Computed values

According to r2SCAN+rVV10, O7 Sr8 (P4/mmm) has a net magnetic moment of 0.0 μB/atom.
At the r2SCAN+U ΔSCF, scaled to measurement level, Ca2AcPBr4 (P3m1) shows an estimated energy of Ce³⁺'s lowest 4f-5d absorption of 2.40 eV.
At the r²SCAN level, Cu3 N3 Pt6 Ti7 (Pm-3m) shows a shear modulus of 87 GPa and a Young's modulus of 232 GPa.
According to r2SCAN+rVV10, Bi14 Rh3 (Fddd) has a calculated band gap of 0.0 eV. Experimentally, it has a band gap of 0 eV (a metal, no gap).
According to GGA-PBEsol, Ir4CuB3 (I4/mcm) has a density of 16.65 g/cm³, an energy above competing phases of 204 meV/atom and a states at Fermi level of 0.52 per eV per atom.
According to r²SCAN, Au2 C3 Zr4 (P4/mmm) has a volume of 15 Å³/atom.
At the DD-RSH-CAM with spin-orbit coupling level, Ge1 S1 Se1 (P2_1/c) shows a calculated excess of the least direct gap over the band gap by DD-RSH-CAM of 0.34 eV.
According to r²SCAN, the neutral copper vacancy in Au3 Ca1 Cu1 Lu3 Si4 (P6_3/mmc) has a change of the net moment by a vacancy of 0.00 μB.
At the r²SCAN level, Al1 Hf1 Ir4 Na1 Si2 (P4/mmm) shows a density of 12.14 g/cm³, an energy above competing phases of 64 meV/atom, a cohesive energy of 6.24 eV/atom and a states at Fermi level of 0.17 per eV per atom.
According to r2SCAN+U, layered LiCrO2 has a density of 4.33 g/cm³ and an energy above competing phases of -139 meV/atom.
At the r²SCAN level, Ge17 Y6 (P-62m) shows a net magnetic moment of 0.0 μB/atom.
According to r2SCAN+rVV10, CdPdF6 (R-3) has a net magnetic moment of 0.0 μB/atom.
At the r²SCAN level, ordered RaHf0.5Ti0.5O3 (Fm-3m) shows a formation energy of -3.4 eV/atom.
At the HSE06 level, As2 Cd1 O6 (P-31m) (remark: or more) shows a least vertical distance from the electrons' band to the next, near its edge, in HSE06 of 3 eV.
According to r2SCAN+rVV10, ordered Hf1.5Ti1.5Ru4Sn (Pm-3m) has a density of 11.46 g/cm³, an energy above competing phases of 39 meV/atom, a cohesive energy of 6.69 eV/atom and a states at Fermi level of 0.09 per eV per atom.
According to HSE06, Li2 S2 V1 (P-3m1) has a calculated least direct gap of 3.74 eV.